DFT results

[PBE] lithium zinc nitride in P-43m, cubic: longitudinal speed of sound in a polycrystal = 6.386 km/s, transverse speed of sound in a polycrystal = 3.771 km/s, elastic Debye temperature = 570.2 K
[PBEsol] NaZnHCl2 in Pmmm, at 20 GPa: hole mass (harmonic mean over directions) = 0.874 m_e
[HSE06+D3(BJ)] ordered Ge₀.₂₅Si₀.₇₅O₂ in Cmmm, orthorhombic, -2.25% strain along [010], no Poisson relaxation: calculated smallest direct gap = 5.938 eV
[PET-OMat-S (machine-learned potential)] Sb in I41/amd: volume = 29.5 Å³/atom; vs lab value: Sb (R-3m): volume 30.20 Å³/atom (diffraction)
[SevenNet-l3i5 (machine-learned potential)] Zn2HfZrO6 in Fm-3m: lowest optical phonon at the zone centre (negative if imaginary) = -284.9 cm⁻¹
[PBE] Mg₂ZnO₃ in Immm, orthorhombic, +2% biaxial strain in (010), no Poisson relaxation: static permittivity = 19.4
[PBE] Nb₈C₃N₅ in Pmmm, orthorhombic, ε_biax = +1.5% in the (001) plane (remark: doubtful): energy relative to the unstrained cell = 6.654 meV/atom
[PET-OMat-S (machine-learned potential)] vanadium(IV) oxide(B) in C2/m, monoclinic, +1.6% biaxial strain in (001), no Poisson relaxation: energy relative to the unstrained cell = 6.621 meV/atom, mean in-plane stress, positive in tension = 5.176 GPa
[PBEsol] L10 PtFe in P4/mmm (remark: not the ground state): density of states within about 0.4 eV of the Fermi level = 1.073 states/eV per atom, largest spin moment on one atom = 2.820 μB; vs lab value: ordered moment 2.8 μB (for Fe, by neutron diffraction, on a bulk sample)
[PBE] TiInN₂ in C2/m, monoclinic, +1% strain along [010], no Poisson relaxation: mean distance to the nearest neighbour = 2.158 Å, shortest distance from In to its first shell of neighbours = 2.228 Å, longest distance from In to its first shell of neighbours = 2.399 Å
[HSE03] Li2CdMn3O8 in R-3m, +3% biaxial strain in the (11-20) plane: largest spin moment on one atom = 2.757 μB
[PBEsol] 21R-carborundum in R3m, rhombohedral, ε_biax = -1.6% in the (0001) plane: hole mass (harmonic mean over directions) = 0.733 m_e, energy relative to the unstrained cell = 10.29 meV/atom, mean in-plane stress, positive in tension = -10.18 GPa; vs lab value: unstrained SiC (6H, P63mc): hole mass 1 m_e
[PET-MAD-S 1.6 (machine-learned potential)] ordered Ga₀.₇₅Al₀.₂₅N in P3m1, trigonal, at a pressure of 10 GPa: volume = 10.6 Å³/atom
[PBEsol] NiAs-type BeTe in P63/mmc: bulk modulus = 75 GPa; vs lab value: BeTe (zinc blende (B3), F-43m): bulk modulus 66.8 GPa (powder, 300 K)
[LDA] GeBi₃SbTe₇ in P3m1, trigonal, ε_biax = -2.25% in the (0001) plane: calculated band gap = 0.41 eV
[r2SCAN] thallium lead triiodide in Cmcm, orthorhombic: volume = 42.2 Å³/atom; vs lab value: volume 40.81 Å³/atom (diffraction)